crystal & space group & system & experimental value & theory & remark & result \\
\hline
lutetium orthotantalate (LuTaO4) & P2/c & - & LuTaO4 (phase not stated): density = 9.75 g/cm³ & hybrid DFT (HSE06) & - & calculated minimum direct band gap 6.17 eV; D_calc 9.39 g cm⁻³; decomposition energy (negative if stable) -60 meV/atom \\
Cs2TiO3 & Cmcm & - & - & DD-r2SCANH with spin-orbit coupling & - & calculated VBM–CBM gap 6.35 eV \\
aluminium trifluoride (AlF3) & P6/mmm & - & AlF3 (R-3c): bulk modulus = 53.06 GPa (powder, 295 K, diamond-anvil X-ray diffraction) & DFT (r2SCAN) & - & B0 110 GPa \\
double perovskite strontium copper tungstate & - & - & volume = 12.40 Å³/atom (diffraction) & DFT (r2SCAN) & - & V/N 12.4 A^3/atom \\
Ca1 La1 O6 V2 & R32 & - & - & DFT (r2SCAN) & the magnetic order is undecided & net magnetic moment μ 0.00 μ_B/atom \\
As2 Cs2 Cu1 O7 & Imm2 & - & - & DFT (r2SCAN) & - & V/N 24.2 A^3/atom \\
Fe1 Ru1 Sb1 & F-43m & - & - & r2SCAN+rVV10 & - & D_calc 8.62 g cm⁻³; decomposition energy (negative if stable) 154 meV/atom; cohesive energy Ec 4.80 eV/atom; density of states at the Fermi energy 0.29 per eV per atom \\
H7 Li2 Ti6 & Fm-3m & - & - & DFT (r2SCAN) & - & D_calc 3.71 g cm⁻³; cohesive energy Ec 3.43 eV/atom; density of states at the Fermi energy 0.587 per eV per atom \\
CePdGe2 & Cmcm & - & - & DFT (r2SCAN) & - & enthalpy of formation -0.82 eV/atom \\
Ca1 F6 Fe1 Li1 & P312 & - & - & DFT (r2SCAN) & - & enthalpy of formation -3.29 eV/atom \\
Cd1 F8 Hf1 Na2 & I-4 & - & - & DFT (r2SCAN) & - & V/N 12.8 A^3/atom \\
Cs1 P3 Zn4 & P4/mmm & - & - & hybrid DFT (HSE06) & - & calculated VBM–CBM gap 0.89 eV \\
Be2 N2 Zn1 & Cm & - & - & r2SCANh & - & calculated VBM–CBM gap 3.89 eV \\
Cu1 Na2 O2 & Immm & - & - & DFT (r2SCAN) & - & D_calc 2.49 g cm⁻³; decomposition energy (negative if stable) 133 meV/atom; cohesive energy Ec 3.46 eV/atom \\
In1 Ir1 Mn2 & P4/mmm & - & - & DFT (r2SCAN) & - & largest site-resolved magnetic moment 3.84 μB; μ0M 0.00 T; abs((N_↑ − N_↓)/(N_↑ + N_↓)) at EF 0.0 %; magnetic energy difference ΔE = E_other − EFM (lowest-energy other order) -104 meV per magnetic atom \\
Ba2 Mo1 O6 Sr1 & R-3 & - & - & hybrid DFT (HSE06) & - & calculated minimum direct band gap 3.73 eV; D_calc 5.88 g cm⁻³; decomposition energy (negative if stable) -12 meV/atom \\
Na1 O5 Os1 Si1 & C2/c & - & - & DFT (r2SCAN) & - & D_calc 5.78 g cm⁻³; decomposition energy (negative if stable) -2 meV/atom; cohesive energy Ec 5.55 eV/atom \\
Cd1 Cr1 F5 Tl1 & Pmmm & - & - & r2SCAN+U & - & V/N 18.9 A^3/atom \\
LaZr2Zn9 & R-3m & - & - & DFT (r2SCAN) & - & D_calc 7.37 g cm⁻³; decomposition energy (negative if stable) 4 meV/atom; cohesive energy Ec 2.74 eV/atom; density of states at the Fermi energy 0.42 per eV per atom \\
Na3Li5Fe4O12 & C2 & - & - & r2SCAN+U & - & enthalpy of formation -1.75 eV/atom \\
Br1 Cl2 O3 Y3 & Cmme & - & - & r2SCAN+D4 & - & D_calc 4.65 g cm⁻³; decomposition energy (negative if stable) 19 meV/atom \\
MDH (Mg(OH)2) & Pna21 & - & Mg(OH)2 (P-3m1): formation enthalpy = -908.3 kJ/mol & r2SCAN+rVV10 & - & enthalpy of formation -1.87 eV/atom \\
Li2 N2 Si1 & P-3m1 & - & - & hybrid DFT (HSE06) & - & enthalpy of formation -0.71 eV/atom \\
B4 Ba1 Rh6 & P6/mmm & nonmagnetic calculation & - & DFT (r2SCAN) & - & D_calc 8.38 g cm⁻³; cohesive energy Ec 5.83 eV/atom; density of states at the Fermi energy 0.26 per eV per atom \\